## Mn₅B₂ (C2/c, no. 15), +2% uniaxial strain along [010]
DFT-PBEsol results
total magnetic moment per atom: 0.2 μ_B/atom

## Tl₂RbAsF₆ (Fm3̄m, no. 225)
MS-PBEl results
formation energy per atom: -1.9 eV per atom

## CsNa₂P (Fm3̄m, no. 225)
PBEsol+D3 results
effective mass of electrons: 0.32 m0

## Cu2CdSnS2Se2 (C2)
DFT-HSE06 results
calculated Eg: 1.0 eV

## Ni₄In (Imma, no. 74)
DFT-PBEsol results
remark: without LO-TO splitting
top zone-centre optical mode: 309 1/cm

## C10H16O5 (P1), at 2 GPa
mTASK results
calculated lowest direct bandgap: 9.124 eV

## V3Fe4 (I4/mmm), -1% biaxial strain in the (001) plane
PET-OMat-S (machine-learned potential) results
atomic volume: 12 A^3/atom

## In₄GaB₂P₇ (Imm2, no. 44), +3% biaxial strain in the (010) plane
DFT-r2SCAN results
strong optical absorption onset E_onset at 10 μm⁻¹: 2.206 eV
reflectivity R(λ = 589 nm): 35.61 %
589 nm refractive index: 3.922
Im(ñ) at 589 nm: 0.371
193 nm refractive index: 1.465
Im(ñ) at 193 nm: 2.653

## Ir₃CuAl₄ (Pmmm, no. 47)
PET-OMat-S (machine-learned potential) results
remark: without LO-TO splitting
top zone-centre optical mode: 361 1/cm

## 1T-Li₂NiO₂, spins 120° spiral
PBEsol+U results
largest local spin magnetic moment μ_spin: 1.729 μ_B
magnetic energy difference E − E(FM start): 12.21 meV per Ni atom

## Cu₂HgSnSe₂S₂ (Fmm2, no. 42)
DFT-HSE06 results
calculated Eg: 0.6 eV

## Y₃Sc₃AsTe₅ (Cm, no. 8)
DFT-PBEsol results
electronic DOS in a window of about ±0.4 eV centered on the Fermi energy: 0.518 states/eV per atom

## NbPt₂Se₅Te (P3m1, no. 156)
r²SCAN+rVV10 results
remark: without LO-TO splitting
top zone-centre optical mode: 268 1/cm

## VW₂Si₆ (Immm, no. 71), at 12 GPa
DFT-r2SCAN results
length of lattice vector a: 3.132 Å
cell length b: 7.681 Å
length of lattice vector c: 9.363 Å
ρ_calc: 8.658 g/cc
mean nearest-neighbour (NN) spacing: 2.528 Å
shortest Si nearest-neighbour distance: 2.511 Å

## CdZnTe₂ (R3m, no. 160)
DFT-r2SCAN results
remark: without LO-TO splitting
top zone-centre optical mode: 172 1/cm

## SrAu₄Sb₄ (I4/m, no. 87)
PET-MAD-S 1.6 (machine-learned potential) results
remark: without LO-TO splitting
top zone-centre optical mode: 179 1/cm

## C₅H₅NO₃S (P2₁/c, no. 14)
PET-OMat-S+D3(BJ) (machine-learned potential) results
atomic volume: 10 A^3/atom
measured: volume = 10.26 Å³/atom (298 K, diffraction)

## GaScO₃ (Cmcm, no. 63)
DFT-PBEsol results
formation energy per atom: -2.7 eV per atom

## InAl₃Se₄ (P6₃mc, no. 186)
SCAN results
remark: doubtful: it includes the strain energy of another functional's geometry
formation energy per atom: -0.8 eV per atom

## Hf₃Zr₂MnGaSb₂ (Amm2, no. 38), spins ferromagnetic
DFT-r2SCAN results
total magnetic moment per atom: 0.4 μ_B/atom

## Mg2Zn4Se4TeS (Cm)
DFT-PBEsol results
hole conductivity effective mass (directional harmonic mean): 0.332 m0

## Sc₂GeSe₄ (P1̄, no. 2)
DFT-PBEsol results
remark: doubtful: the gap is so narrow that the bands may be inverted
hole conductivity effective mass (directional harmonic mean): 0.384 m0

## CaEu2Al6Ge6 (P-31m), -1.5% biaxial strain in the (0001) plane
DFT-PBEsol results
εzz (z normal to the (0001) plane): 1.073 %

## Ca₂RhZnO₆ (C2/m, no. 12), at 2.5 GPa
DFT (LDA) results
electronic DOS in a window of about ±0.2 eV centered on the Fermi energy: 0.635 states/eV per atom
spin polarisation in the vicinity of the Fermi level: -1.86 %
largest local spin magnetic moment μ_spin: 0.735 μ_B

## CeCo₂Ga₂ (I4/mmm, no. 139)
DFT-r2SCAN results
total magnetic moment per atom: 0.1 μ_B/atom

## NaFeAlH₆ (P312, no. 149), +1.5% biaxial strain in the (0001) plane, other dimensions held
DFT-PBEsol results
elastic strain energy: 1.912 meV per atom
mean in-plane stress σ∥ (positive = tensile): 2.759 GPa

## BaBi2O4 (Cmcm)
MACE-MPA-0 (machine-learned potential) results
lowest zone-centre optic mode frequency (negative when imaginary): -133.6 1/cm

## HfZrAl (P6₃/mmc, no. 194)
vdW-DF results
formation energy per atom: -0.3 eV per atom

## MgSc₄Al₅ (P4/mmm, no. 123), +3% biaxial strain in the (001) plane
r²SCAN+D3(BJ) results
atomic volume: 19 A^3/atom

## K₂AuCuTe₂ (C2/m, no. 12)
DFT-HSE06 results
strong optical absorption onset E_onset at 10 μm⁻¹: 2.393 eV
reflectivity R(λ = 589 nm): 23.27 %
589 nm refractive index: 2.864
Im(ñ) at 589 nm: 0.005
193 nm refractive index: 1.688
Im(ñ) at 193 nm: 1.702

## ZrNbFe2P2 (Pmn21), +4.5% shear strain between [001] and [010]
r²SCAN+rVV10 results
remark: doubtful: the average over energy may be far from the value at the Fermi level itself, and can even change the other way
electronic DOS in a window of about ±0.4 eV centered on the Fermi energy: 0.590 states/eV per atom

## TiTlBr₆ (R3̄, no. 148)
rSCAN results
electronic DOS in a window of about ±0.2 eV centered on the Fermi energy: 0.451 states/eV per atom